tetragonal Fe2B in I4/mcm | PBE+D3 | unit-cell edge length a 5.006 Å | c-axis lattice parameter 4.183 Å [measured: a = 5.109 Å (tetragonal)]
stibnite antimony trisulfide in Pnma | r2SCAN-L | unit-cell edge length a 11.846 Å | unit-cell edge length b 3.845 Å | c-axis lattice parameter 11.415 Å [measured: a = 11.314, b = 3.837, c = 11.234 Å (293 K, diffraction, on the paper's own axes)]
inverse spinel magnesium ferrite in Imma | LAK | unit-cell edge length a 5.937 Å | unit-cell edge length b 5.956 Å | c-axis lattice parameter 8.383 Å
fluorite cadmium fluoride in Fm-3m | PBE+D3 | unit-cell edge length a 5.445 Å [measured: a = 5.411 Å (fluorite)]
LiLuF4 in I41/a | LAK | unit-cell edge length a 5.126 Å | c-axis lattice parameter 10.569 Å [measured: a = 5.132, c = 10.59 Å (scheelite type)]
sphalerite (zinc sulfide) | revPBE+D3 | unit-cell edge length a 5.352 Å [measured: a = 5.41 Å (cubic, 300 K)]
Ba2BiInSe5 in Cmc21 | revPBE+D3 | unit-cell edge length a 4.304 Å | unit-cell edge length b 18.894 Å | c-axis lattice parameter 13.112 Å [measured: a = 4.328, b = 19.117, c = 13.181 Å (293 K, diffraction, on the paper's own axes)]
bismuth telluroiodide (BiTeI) in P3m1 | DFT (r2SCAN) | unit-cell edge length a 4.397 Å | c-axis lattice parameter 7.270 Å [measured: a = 4.31, c = 6.83 Å (CdI2 type (C6))]
β-dimolybdenum nitride | OFR2 | unit-cell edge length a 4.239 Å | c-axis lattice parameter 7.915 Å [measured: a = 4.21, c = 8.06 Å (tetragonal)]
cubic germanium telluride in Fm-3m | DFT (PBEsol) | unit-cell edge length a 5.907 Å [measured: a = 6.012 Å (diffraction)]
B2 YAu in Pm-3m | rVV10 | unit-cell edge length a 3.626 Å [measured: a = 3.559 Å (CsCl type, 298 K)]
chalcopyrite AgFeSe2 | vdW-DF2 | unit-cell edge length a 6.128 Å | c-axis lattice parameter 11.310 Å
alpha-lanthanum sulfide | PBE0 | unit-cell edge length a 7.596 Å | unit-cell edge length b 4.147 Å | c-axis lattice parameter 15.881 Å [measured: a = 7.66, b = 4.22, c = 15.95 Å (diffraction, on the paper's own axes)]
Hf5Sn3 in P63/mcm | vdW-DF-cx | unit-cell edge length a 8.351 Å | c-axis lattice parameter 5.655 Å [measured: a = 8.391, c = 5.823 Å (diffraction)]
α-lithium orthoborate | DFT (r2SCAN) | unit-cell edge length a 3.240 Å | unit-cell edge length b 9.143 Å | c-axis lattice parameter 8.272 Å | lattice parameter β 101.00 °
PbCrO4 in P21/c | RPBE (remark: it relaxed far from the starting structure) | unit-cell edge length a 7.093 Å | unit-cell edge length b 8.353 Å | c-axis lattice parameter 8.846 Å | lattice parameter β 126.51 ° [measured: b = 7.41, c = 6.779 Å (monazite-type monoclinic, 300 K, P21/n setting, powder XRD, on the paper's own axes)]
full-Heusler Ni2MnSn | r2SCAN0 | unit-cell edge length a 6.030 Å [measured: a = 6.053 Å (L21, 298 K)]
lithium trihydrogen selenite (Li(H2SeO3)(HSeO3)) in Pc | DFT (PBEsol) | unit-cell edge length a 5.458 Å | unit-cell edge length b 7.904 Å | c-axis lattice parameter 6.993 Å | lattice parameter β 122.42 °
SrHI3O9 in P21/c | r2SCAN+D4 | unit-cell edge length a 7.042 Å | unit-cell edge length b 15.939 Å | c-axis lattice parameter 7.327 Å | lattice parameter β 93.42 °
Sr-122 (SrFe2As2) in I4/mmm | rVV10 | unit-cell edge length a 3.952 Å | c-axis lattice parameter 12.324 Å [measured: a = 3.924, c = 12.364 Å (diffraction)]
ThSi2-type BaGe2 in I41/amd | r2SCAN0 | unit-cell edge length a 4.803 Å | c-axis lattice parameter 14.562 Å [measured: a = 4.769, c = 14.737 Å]
NiAs-type PtSn | DFT (r2SCAN) | unit-cell edge length a 4.138 Å | c-axis lattice parameter 5.484 Å [measured: a = 4.1, c = 5.43 Å (NiAs type, composition may deviate from nominal)]
TiAu2 in I4/mmm | HSE06+D3 | unit-cell edge length a 3.361 Å | c-axis lattice parameter 8.525 Å [measured: a = 3.419 Å]
A15 niobium-tin in Pm-3n | DFT (PBEsol) | unit-cell edge length a 5.257 Å [measured: a = 5.291 Å (cubic, single crystal, 293 K, X-ray diffraction)]